compound & symmetry & system & theory & result & observed \\
\hline
Ca₅CdO₆ & Cm, #8 & +0.75% strain applied along the [100] axis & DFT-PBE & average electron effective mass 0.43 m0 & - \\
half-Heusler TiPtGe & F-43m & +0.8% uniaxial strain along [001] & DFT-PBEsol & strain energy 0.330 meV atom⁻¹; σ (uniaxial, tension positive) 0.914 GPa & - \\
GeO₄Si & P2₁/c, #14 & -0.5% strain applied along the [100] axis & mBJ & theoretical band gap E_g 4.55 eV & - \\
HgKSb & P6₃/mmc, #194 & -4.5% strain applied along the [11̄00] axis & DFT-PBEsol & a 4.667 Å; unit-cell parameter c 10.29 Å; theoretical density 5.991 g/cm3; mean nearest-neighbour (NN) spacing 3.040 Å; distance from antimony to the closest atom in its first coordination shell 2.731 Å; longest Sb bond length in the first coordination shell 2.748 Å & unstrained HgKSb (P63/mmc): a = 4.78, c = 10.22 Å (powder diffraction) \\
Ti4TeO3 & P-6m2 & - & DFT-r2SCAN & density of states within about 0.2 eV of the Fermi energy 0.878 states/eV per atom & - \\
hexagonal B₂Hf & - & - & DFT-PBE & density of states within about 0.2 eV of the Fermi energy 0.102 states/eV per atom; intraband plasma frequency ω_p (isotropic average) 4.691 eV; Drude plasma frequency for light polarized in the basal plane 4.773 eV; c-axis Drude plasma frequency 4.524 eV; mean ρ_0 × λ over crystal directions 21.86 10⁻¹⁶ Ω m²; ρ_0λ within the basal plane 21.16 10⁻¹⁶ Ω m² & - \\
GaBNSb & R3m & at 3 GPa & DFT-PBEsol & V/N 14.6 Å3/atom & - \\
NbTi₉ & P6̄m2, #187 & -3% strain applied along the [0001] axis & DFT-r2SCAN & average strain perpendicular to the loading direction 0.909 % & - \\